Computed values

r²SCAN run on Ti4Pd2In5 [P2/m] finished: cell volume per atom = 19.0 Å^3/atom
r2SCAN+rVV10 run on BaSbSe2F [P4/nmm] finished: cell volume per atom = 25.8 Å^3/atom; vs expt.: BaSbSe2F (P-1): volume 26.88 Å³/atom (293 K, diffraction)
r²SCAN run on Zr3RhPt2In2Al [Amm2] finished: cell volume per atom = 18.8 Å^3/atom
r²SCAN run on EuV2O6(IO3) [Pbcm] finished: cell volume per atom = 13.8 Å^3/atom; vs expt.: volume 13.63 Å³/atom (100 K, diffraction)